Computed values

Crystal	Space group	Case	Functional	Remark	Result	measured
lead ruthenium tin oxide (Pb₂RuSnO₆)	#87	-	MACE-MPA-0 (machine-learned potential)	without LO-TO splitting	top zone-centre optical mode 631 cm^-1	-
magnesium titanium oxide (MgTiO₃)	#140	-	PBE	-	formation enthalpy -2.71 eV atom⁻¹	MgTiO3 (R-3): formation enthalpy -1572.6 kJ/mol (298.15 K, solution calorimetry)
gamma-Si₃N₄	#227	ε_biax = +2.4% in the (001) plane	PET-OMat-S+D3(BJ) (machine-learned potential)	-	strain energy 16.91 meV atom⁻¹; average in-plane normal stress (+ tensile, − compressive) 12.99 GPa	-
Na₃Ag₃O₂I₂	#115	ε_biax = -2% in the (001) plane	PBEsol	-	CBM effective mass 0.22 m₀	-
TaMoSe₃Te	#156	uniaxial strain ∥ [11̄00]: -0.5%	rev-vdW-DF2	-	a 3.419 angstrom; c-axis lattice parameter 13.24 angstrom; mass density 7.920 g/cc; average nearest-neighbor distance ⟨dNN⟩ 2.604 angstrom; shortest Se–X distance (X in the first shell) 2.563 angstrom; maximum first-shell bond length around selenium 2.581 angstrom	-
TaMo intermetallic	#65	strained +2.4% in shear between [100] and [010]	PET-MAD-S 1.6 (machine-learned potential)	-	lowest zone-center optical phonon frequency (negative if imaginary) 143.1 cm^-1	-
ordered W₀.₅Mo₀.₅Si₂	#3	ε_biax = +0.8% in the (010) plane	SevenNet-0 (machine-learned potential)	-	strain energy 1.214 meV atom⁻¹; average in-plane normal stress (+ tensile, − compressive) 1.813 GPa	-
LuScSi2O7	C2	at 8 GPa	r2SCAN	-	volume 11.5 Å3/atom	-
cadmium iodide (CdI₂)	#166	-	optB88-vdW	-	arithmetic mean of the Voigt and Reuss shear moduli 9.01 GPa; Young's modulus (Voigt–Reuss–Hill average) 23.25 GPa; elastic stiffness c11 41.62 GPa; elastic stiffness c12 15.72 GPa; elastic stiffness c13 9.23 GPa	CdI2 (CdI2 type, P-3m1): shear modulus 8.51 GPa (298 K, Hill average from single-crystal constants, Brillouin scattering)
ZnGeS2	R-3m	-	PBEsol	-	volume 17.5 Å3/atom	-
rock-salt ZrS	Fm-3m	-	MACE-MPA-0 (machine-learned potential)	-	arithmetic mean of the Voigt and Reuss shear moduli 40.18 GPa; Young's modulus (Voigt–Reuss–Hill average) 109.8 GPa; elastic stiffness c11 288.2 GPa; elastic stiffness c12 60.81 GPa; elastic stiffness c44 16.46 GPa	-
cobalt aluminum oxide (CoAl₂O₄)	#227	-	PBE+U	-	highest spin moment of any atom 2.700 μ_B	ordered moment 2.4 μB (spinel, powder, for Co, 1.6 K, zero-field 59Co NMR with measured hyperfine coupling)